TiRuCoCu in Pmmm by MACE-MPA-0 (machine-learned potential) (remark: doubtful: it relaxed to a cell whose proportions differ from the given one's by over 8%) => V/N 13.0 Å³/atom
Hf<sub>2</sub>Co<sub>3</sub>Ni<sub>4</sub> in C2/m, monoclinic by PBEsol => V/N 12.2 Å³/atom
SrLa<sub>2</sub>Ag<sub>3</sub>Au<sub>3</sub> in P-62m, hexagonal by r2SCAN => V/N 24.9 Å³/atom
Mn<sub>2</sub>Co<sub>3</sub>NiAu<sub>2</sub>N in Fmm2, orthorhombic, (001)-plane biaxial strain: -0.75% by r2SCAN => V/N 12.2 Å³/atom
Zn<sub>6</sub>S<sub>4</sub>SeTe in P3m1, trigonal by r2SCAN => V/N 21.5 Å³/atom
PtCo<sub>3</sub>Ni in R3m, rhombohedral by PBEsol => V/N 11.7 Å³/atom
PbSr2RhO5 in Immm by r2SCAN => V/N 14.7 Å³/atom
In2BPAs2 in Imm2 by SevenNet-l3i5 (machine-learned potential) => V/N 22.3 Å³/atom
Pd<sub>3</sub>AgCu<sub>4</sub>In<sub>4</sub> in P3m1, trigonal by PBEsol => V/N 15.7 Å³/atom
Lu<sub>2</sub>FeGaC in P4/mmm, tetragonal by HISS => V/N 16.5 Å³/atom
SiO<sub>2</sub> in P1, triclinic by MACE-MPA-0+D3(BJ) (machine-learned potential) => V/N 17.2 Å³/atom; vs measured: volume 14.74 Å³/atom (diffraction)
RhNiZnGa in F-43m, cubic, (110)-plane biaxial strain: +1.2% by PBEsol => V/N 12.7 Å³/atom
KLaFeCl6 in P312 by SevenNet-l3i5 (machine-learned potential) => V/N 31.4 Å³/atom
SrCdCr<sub>2</sub>O<sub>8</sub> in I-4m2, tetragonal by r2SCAN => V/N 14.2 Å³/atom
ZrAu2Al in P63/mmc, -0.8% biaxial strain in the (0001) plane by EAM (force field) => V/N 20.1 Å³/atom
MnPtCo<sub>4</sub> in Cmmm, orthorhombic by r2SCAN => V/N 12.1 Å³/atom